First-principles data

When Hf3ZrMn8 (space group R3m) is calculated with r2SCAN meta-GGA, the resistivity–mean free path product along the worst axis is 26.0 ×10⁻¹⁶ Ω m² and the charge-current spin polarization P_j is 12 %.

We ran r2SCAN+rVV10 on monoclinic La₅CeP₆ (space group C2/m) and found that its computed electronic band gap is 0.0 eV.

When tetragonal V₅FeIr₄ (space group P4/mmm) is calculated with r2SCAN meta-GGA, the spontaneous magnetization is 0.005 T and the DOS spin polarization at E_F is 15 %.

When Sr4MgV3O12 (space group I4/mmm) is calculated with r2SCAN+U, the maximum local spin magnetic moment μ_spin within a sphere is 0.71 μB.

We ran r2SCAN meta-GGA on orthorhombic Y₂Rh (space group Pnma) and found that its Y 4d PDOS per atom integrated over occupied states is 2.0, its normalized first moment of the occupied Y 4d projected density of states about E_F is -1.77 eV, its Rh 4d PDOS per atom integrated over occupied states is 8.4 and its normalized first moment of the occupied Rh 4d projected density of states about E_F is -2.44 eV.

We ran r2SCAN meta-GGA on Hg2GeSiP4 (space group I-4) and found that its electron DOS mass m_de is 0.11 m₀, its effective density of states at the conduction band edge at 300 K is 9.6e+17 cm^-3, its energy of the next conduction band above the lowest one is 0.41 eV, its m_h* is 0.35 m₀, its valence-band density-of-states effective mass is 0.38 m₀ and its valence band effective density of states N_v at 300 K is 6e+18 cm^-3.

When hexagonal FeTa₃S₆ (space group P6₃22) is calculated with HSE06 hybrid DFT, the computed electronic band gap is 0.0 eV. Measurements on it find a band gap of 0 eV (metallic, no gap).

When cubic LiPd₇ (space group Fm3̄m) is calculated with r2SCAN meta-GGA, the 400–700 nm absorption cross section per volume of a sphere in water in the small-particle limit is 17 μm²/μm³ and the 700–1350 nm absorption cross section per volume of a sphere in water in the small-particle limit is 2.7 μm²/μm³.

When rhombohedral Sr₂CaGa₂ (space group R3̄m) is calculated with r2SCAN meta-GGA, the G is 13.4 GPa, the Young's modulus E is 34.8 GPa, the lateral contraction ratio ν is 0.30, the density ρ is 3.86 g/cm³, the incompressibility K is 29.4 GPa and the universal anisotropy index A^U is 1.3.

When orthorhombic ScPdAs (space group Pnma) is calculated with r2SCAN meta-GGA, the B_0 is 131 GPa.

When YAuOTe (space group P4/nmm) is calculated with r2SCAN meta-GGA, the ab-plane effective electron mass is 0.61 m₀ and the electron effective mass along c is 0.53 m₀.

When monoclinic CsAgIrF₆ (space group C2) is calculated with r2SCAN shifted to the HSE06 gap, the RI (long-wavelength limit) is 1.56, the ε_inf is 2.44, the real refractive index (589 nm) is 1.77, the Δn (long-wavelength limit) is 0.120, the refractive-index anisotropy at 589 nm is 0.478 and the direct absorption onset at α = 1 μm⁻¹ is 2.17 eV.

We ran r2SCAN meta-GGA on Mg3Ag (space group P63/mmc) and found that its average Bader volume of Mg is 8.9 Å3 and its average Bader volume of Ag is 52.4 Å3.

We ran r2SCAN+rVV10 on monoclinic Ca₅MgSe₆ (space group C2/m) and found that its electron effective mass is 0.41 m₀.

When hexagonal CaRh₆Ge₃Si (space group P6̄m2) is calculated with r2SCAN meta-GGA, the interband ε_2 at 0.5 eV is 46, the interband ε_2 at 0.75 eV is 37, the interband ε_2 at 1 eV is 39, the interband ε_2 at 1.25 eV is 30, the interband ε_2 at 1.5 eV is 26 and the interband ε_2 at 2 eV is 21.

We ran r2SCAN meta-GGA on orthorhombic Y₂AcS₄ (space group Cmcm) and found that its perceptual lightness L* is 39, its redness (a*) is -1, its yellowness (b*) is -11 and its C* value in CIELAB color space is 11.

We ran r2SCAN meta-GGA on Ti2W3As4 (space group Cm) and found that its average imaginary part of the interband relative permittivity (800–2500 nm) is 38.

When monoclinic RbBiMnTe₃ (space group P2₁/m) is calculated with r2SCAN+rVV10, the maximum local spin magnetic moment μ_spin within a sphere is 4.29 μB.

We ran r2SCAN+U on tetragonal Ce₂PaO₄Se (space group P4/mmm) and found that its cerium site moment is 0.95 μB and its protactinium site moment is 0.71 μB.

When Tl5FeCl8 (space group F-43m) is calculated with r2SCAN+U+rVV10, the electron DOS mass m_de is 21 m₀, the effective density of states at the conduction band edge at 300 K is 2.5e+21 cm^-3, the E(next same-spin CB) − E(lowest CB) is 0.00 eV, the m_h* is 3.5 m₀, the valence-band density-of-states effective mass is 8.4 m₀ and the valence band effective density of states N_v at 300 K is 6.1e+20 cm^-3.

We ran GW (G0W0 from r2SCAN) on orthorhombic BaTi₂O₅ (space group Pnma) and found that its computed electronic band gap is 5.0 eV. In the lab, BaTi2O5 (C2) shows an optical gap of 3.4 eV (roughly, at an unstated temperature, from the optical absorption edge, on a single crystal).

We ran r2SCAN+rVV10 on monoclinic Ba₄Pt₂Bi₅ (space group P2/m) and found that its shortest Pt–Pt distance is 2.63 angstrom, its distance between the nearest platinum and bismuth atoms is 2.73 angstrom, its shortest Bi–Bi distance is 3.15 angstrom, its distance between the nearest barium and platinum atoms is 3.44 angstrom and its distance between the nearest barium and bismuth atoms is 3.55 angstrom.

We ran r2SCAN meta-GGA on cubic NbNi₄Ir (space group F4̄3m) and found that its niobium site moment is -0.09 μB, its nickel site moment is 0.44 μB and its iridium site moment is 0.29 μB.

We ran r2SCAN meta-GGA on tetragonal LiAcAgGe₂ (space group I4̄m2) and found that its Ge 4s PDOS per atom integrated over occupied states is 1.4, its normalized first moment of the occupied Ge 4s projected density of states about E_F is -8.44 eV, its Ge 4p PDOS per atom integrated over occupied states is 3.1 and its normalized first moment of the occupied Ge 4p projected density of states about E_F is -2.39 eV.